HSE gives Zr3Zn2In [No. 123] a calculated band gap of 0.00 eV.
GGA-PBEsol predicts that PtAsO2F6 [No. 65] has a calculated band gap of 0.00 eV.
HSE predicts that In4Sn2TeS [No. 82] has a calculated band gap of 0.17 eV.
When SrO2 (I4/mmm) is measured, the formation enthalpy is -633.6 kJ/mol (298 K, Kubaschewski thermochemical tables). BEEF-vdW gives SrO2 [No. 15] a formation energy per atom of -2.04 eV per atom.
mTASK gives Ti3N4 [No. 166] (remark: doubtful: the gap is so narrow that the bands may be inverted) a hole eff. mass (directional harmonic avg.) of 0.197 mₑ.
LDA predicts that Cu3Al [I4/mmm] has a density of states within about 0.2 eV of the Fermi energy of 0.307 states/eV per atom and an average band velocity magnitude at EF of 9.673 10⁵ m/s.
GGA-PBEsol gives LiAgTe [Cmme] a formation energy per atom of -0.40 eV per atom.
HSE gives Ba2PtAu [Amm2] (at 1.5 GPa) a min. optical phonon freq. at Γ (imag. as negative) of 52.31 cm⁻¹.
EAM (force field) gives D022 TaPd3 [No. 139] (-1.5% biaxial strain parallel to (001)) (remark: doubtful: it relaxed to a cell whose proportions differ from the given one's by over 8%) a strain energy Es of 4.892 meV/atom and an average of the two in-plane principal stresses (tension taken as positive) of -3.588 GPa.
HSE gives Cs2K2ZnBi2 [No. 166] a volume per atom of 50.6 Å3/atom.
SevenNet-0 (machine-learned potential) gives YbNi4Cd [F-43m] (-2% biaxial strain in the (111) plane) (remark: without LO-TO splitting) a highest Γ-point phonon frequency of 287 cm⁻¹.
PET-OMAD-S (machine-learned potential) gives Li2GeTe3 [Imm2] (remark: without LO-TO splitting) a highest Γ-point phonon frequency of 355 cm⁻¹.